Computed values

| formula | space group | case | theory | computed smallest direct gap [eV] | measured |
|---|---|---|---|---|---|
| BP | P6₃/mmc | 2D form, number of layers: 3 | HSE06 | 0.562 | BP (F-43m): smallest direct gap 4.25 eV (film, photo- and electroreflectance) |